Computed values

| Formula | Space group | System | experiment | Method | Computed band gap [eV] |
|---|---|---|---|---|---|
| Na2Li2SnO4 | C2/m | - | - | HSE06 | 3.9 |
| WMoIrAl | F-43m | - | - | HSE06 | 0.0 |
| Pt8NiPd | P4/m | -1.6% (001) biaxial strain | - | HSE06 | 0.0 |
| MgHg2SSe2 | Immm | - | - | HSE06 | 0.0 |
| Ga3P2Sb | I-4m2 | at 1.5 gigapascals | Ga3P2Sb (alloy, F-43m): band gap 1.65 eV (film) | DD-PBE0 | 0.9 |
| ScAuS2 | R3m | - | - | rSCAN | 0.9 |
| rock salt zinc(II) oxide | Fm-3m | - | ZnO (phase not stated): band gap 3.37 eV (direct, bulk, approximate) | HSE06@PBE | 2.7 |
| antiperovskite Ni3ZnC | - | - | - | r2SCAN+rVV10 | 0.0 |